DFT results

- GaBr2 (space group P-3m1): LDA B0 28 GPa
- HgCdSTe (space group R3m), +2% isotropic strain within the (0001) plane: PBEsol calculated electronic band gap 0.00 eV
- PbWO4 (space group I4_1/amd): PBEsol electron effective mass 0.89 m_e
- MnCuZn6 (space group Fm-3m): MACE-MPA-0 (machine-learned potential) (remark: not the ground state) Hill-averaged shear modulus GH 36.25 GPa, modulus of elasticity (Hill average) 95.79 GPa, elastic modulus C11 117.3 GPa, elastic modulus C12 75.15 GPa, elastic modulus C44 52.14 GPa, isotropic Poisson ratio (VRH) 0.321
- Ni3Pd (space group I4/mmm): PBEsol total magnetic moment per atom 0.60 Bohr magnetons per atom [measured: Ni0.75Pd0.25 (alloy, Fm-3m): saturation moment per atom 0.59 μB]
- distorted 1T-NbTe2, +1.5% strain applied along the [010] axis: r2SCAN average volume per atom 27.7 A^3/atom [measured: unstrained NbTe2 (C2/m): volume 26.20 Å³/atom (diffraction)]
- MnCu4Hg5 (space group P4/mmm), +2.4% isotropic strain within the (001) plane: OFR2 calculated electronic band gap 0.00 eV
- SrMg6Zn4 (space group P-6m2): r2SCAN calculated electronic band gap 0.00 eV
- Co2Al3 (space group P-3m1): PET-OMat-S (machine-learned potential) lowest optical phonon frequency at Γ (imaginary shown as negative) 193.5 cm-1
- Ta4Cr3C7 (space group R3), parallel spins: AM05 total magnetic moment per atom 0.31 Bohr magnetons per atom
- Kr (space group P6_3/mmc), 2 GPa: r²SCAN+rVV10 orientationally averaged effective hole mass (harmonic average) 1.409 m_e
- Hf4AlC2As (space group P-6m2), at the lattice parameters of Hf4SnC2As: PBEsol calculated electronic band gap 0.00 eV